Simulation summary

According to r²SCAN, Mg$_5$ScS$_6$ (space group C2/m, no. 12) has a net magnetization of 0.00 μ_B/atom. According to r²SCAN, YCrOSe2 (space group C2/m) has an elastic stiffness C46 of 0.2 GPa. According to r2SCAN+rVV10, LiPuH2Cl8 (space group P-1) has a net magnetization of 0.00 μ_B/atom. At the r²SCAN level, NiIrZn$_2$ (space group Fm$\bar{3}$m, no. 225) shows a bulk elastic modulus of 200 GPa. According to r²SCAN, Ca2Au3ZnSi4 (space group P-4m2) has an electric field gradient (EFG) V$_{zz}$ at calcium nuclei of 1.45 ×10²¹ V/m², a η of the EFG at Ca of 0.01, a magnitude of C$_Q$(Ca) of 1.43 MHz, a highest Ca NQR frequency of 0.307 MHz, an electric field gradient (EFG) V$_{zz}$ at zinc nuclei of -3.42 ×10²¹ V/m² and a η of the EFG at Zn of 0.00. According to r²SCAN, AuBe5-type LuCu$_5$ has an elastic stiffness C11 of 184 GPa, an elastic stiffness C12 of 102 GPa and an elastic stiffness C44 of 44.1 GPa. At the r²SCAN level, Fe$_2$Ni$_3$Pd$_2$ (space group C2/m, no. 12) shows a spontaneous magnetization of 1.22 T and a spin polarization at E$_F$ of -64 %. According to r2SCAN+U, KMn$_6$(P$_3$O$_{10}$)(P$_2$O$_7$)$_2$ (space group P2$_1$/m, no. 11) has an E$_{hull}$ of 0.0 meV/atom and a mass density of 3.56 g/cc. At the r²SCAN level, Sr$_2$CuGe$_2$ (space group C2/m, no. 12) shows a Sr 4d projected DOS at the Fermi level (states/eV per Sr atom) of 0.42, a Cu 3d projected DOS at the Fermi level (states/eV per Cu atom) of 0.16, a Ge 4s projected DOS at the Fermi level (states/eV per Ge atom) of 0.010 and a Ge 4p projected DOS at the Fermi level (states/eV per Ge atom) of 0.66. According to r²SCAN, Y$_2$Ni$_4$SnGe$_3$ (space group P$\bar{4}$m2, no. 115) has an Y 4d projected DOS at the Fermi level (states/eV per Y atom) of 0.66, a Ni 3d projected DOS at the Fermi level (states/eV per Ni atom) of 0.61, a Sn 5s projected DOS at the Fermi level (states/eV per Sn atom) of 0.032, a Sn 5p projected DOS at the Fermi level (states/eV per Sn atom) of 0.23, a Ge 4s projected DOS at the Fermi level (states/eV per Ge atom) of 0.032 and a Ge 4p projected DOS at the Fermi level (states/eV per Ge atom) of 0.36. According to r2SCAN+rVV10 shifted to the HSE06 gap, KCaBr$_3$ (space group Cmcm, no. 63) has a refractive index at 589 nm for light polarized along a of 1.78, a refractive index n along [010] at λ = 589 nm of 1.77 and a n$_c$(589 nm) of 1.77. According to HSE, Bi$_2$ZrF$_{11}$ (space group Ibam, no. 72) has a calculated electronic band gap of 0.00 eV. At the r2SCAN+rVV10 level, Ac$_2$GeTe (space group R$\bar{3}$m, no. 166) shows an electric field gradient (EFG) V$_{zz}$ at tellurium nuclei of -1.01 ×10²¹ V/m² and a η of the EFG at Te of 0.00. At the r2SCAN+rVV10 shifted to the HSE06 gap level, Tl$_2$UGeS$_4$ (space group P2/m, no. 10) shows a calculated absorption threshold measured from the band-gap energy of 0.78 eV, an optical absorption edge at 10 μm⁻¹ (direct transitions only) of 2.62 eV, a 589 nm absorption coefficient due to k-conserving transitions of 0.28 per μm and an ideal solar cell efficiency η (thickness L = 0.5 μm, direct absorption) of 11.7 %. At the r2SCAN+U level, Fe$_{21}$O$_{23}$ (space group P1, no. 1) shows an elastic stiffness C24 of 2.7 GPa, an elastic stiffness C25 of 9.1 GPa, an elastic stiffness C26 of -0.2 GPa, an elastic stiffness C34 of -7.6 GPa, an elastic stiffness C35 of 3.0 GPa and an elastic stiffness C36 of 1.4 GPa. At the r²SCAN level, AgPdF5 (space group Immm) shows a mass density of 4.87 g/cc. According to r2SCAN+rVV10 shifted to the HSE06 gap, As$_2$O$_2$Cl$_6$ (space group P2$_1$/c, no. 14) has an optical absorption edge at 1 μm⁻¹ (direct transitions only) of 4.23 eV, a calculated absorption threshold measured from the band-gap energy of 0.15 eV, an optical absorption edge at 10 μm⁻¹ (direct transitions only) of 4.42 eV, a 589 nm absorption coefficient due to k-conserving transitions of 0.00 per μm and an ideal solar cell efficiency η (thickness L = 0.5 μm, direct absorption) of 0.0 %. At the r²SCAN level, HfTaCr$_4$ (space group F$\bar{4}$3m, no. 216) shows a 5d-projected electron count per Hf site in the occupied bands of 3.0, a Hf 5d-band center vs. E$_F$ (occupied states) of -2.19 eV, a 5d-projected electron count per Ta site in the occupied bands of 3.9, a Ta 5d-band center vs. E$_F$ (occupied states) of -2.16 eV, a 3d-projected electron count per Cr site in the occupied bands of 5.2 and a Cr 3d-band center vs. E$_F$ (occupied states) of -1.95 eV. At the r²SCAN level, LaNiRh (space group Imma, no. 74) shows an electric field gradient (EFG) V$_{zz}$ at lanthanum nuclei of -1.48 ×10²¹ V/m², a η of the EFG at La of 0.30, a magnitude of C$_Q$(La) of 7.38 MHz, a highest La NQR frequency of 1.57 MHz, an electric field gradient (EFG) V$_{zz}$ at nickel nuclei of -3.16 ×10²¹ V/m² and a η of the EFG at Ni of 0.84. According to r2SCAN+rVV10, Rb$_2$MgTiS$_4$ (space group I$\bar{4}$, no. 82) has a formation energy of -1.56 eV per atom. At the r²SCAN level, La$_2$Zn$_7$Ga (space group P$\bar{4}$m2, no. 115) shows a 4s-projected electron count per Ga site in the occupied bands of 1.5, a Ga 4s-band center vs. E$_F$ (occupied states) of -6.27 eV, a 4p-projected electron count per Ga site in the occupied bands of 3.1 and a Ga 4p-band center vs. E$_F$ (occupied states) of -2.49 eV. According to r²SCAN, Pd6PtIn2 (space group Fmmm) has a volume of 16.0 Å3/atom. According to r²SCAN, NbVMoRu (space group P4mm, no. 99) has an electric field gradient (EFG) V$_{zz}$ at niobium nuclei of 1.12 ×10²¹ V/m², a η of the EFG at Nb of 0.00, a magnitude of C$_Q$(Nb) of 8.63 MHz, a highest Nb NQR frequency of 1.44 MHz, an electric field gradient (EFG) V$_{zz}$ at vanadium nuclei of -0.77 ×10²¹ V/m² and a η of the EFG at V of 0.00. According to r²SCAN, Er$_2$Fe$_2$Si$_2$C (space group C2/m, no. 12) has a total magnetic moment without the 4f contribution of 0.00 μB per formula unit. According to r²SCAN, La4ZnAl2 (space group R-3m) has a worst-axis ρ$_{0λ}$ of 25.5 ×10⁻¹⁶ Ω m². At the r2SCAN+rVV10 level, In$_4$Te$_3$ (space group Pnnm, no. 58) shows an average Bader charge of In of 0.53 e and an average Bader charge of Te of -0.71 e. According to r²SCAN, CaMgNp$_2$O$_8$ (space group Cmmm, no. 65) has an E$_{hull}$ of 26 meV/atom, a cohesive energy of 6.05 eV per atom, a mass density of 6.87 g/cc and a formation enthalpy with spin-orbit coupling of -3.160 eV per atom. At the HSE level, RbLiTb2S4 (space group Cmcm) (remark: 4f levels left out) shows a calculated electronic band gap of 2.80 eV. According to r²SCAN, ScNi$_4$Cu$_8$ (space group I4/mmm, no. 139) has a calculated electronic band gap of 0.00 eV. According to r2SCAN+U+rVV10, NiSnBr6 (space group P-31c) has a bromine 4p band centre (filled states only, valence band top at zero) of -1.63 eV. Measurements on NH4LiBeF4 (Pca21) find a volume of 9.35 Å³/atom (diffraction). According to r²SCAN, NH$_4$LiBeF$_4$ (space group Pna2$_1$, no. 33) has a volume of 9.0 Å3/atom. According to r2SCAN+rVV10, Bi$_3$CmS$_6$ (space group P2$_1$/m, no. 11) has a largest on-site spin moment (sphere-integrated) of 6.74 μ_B.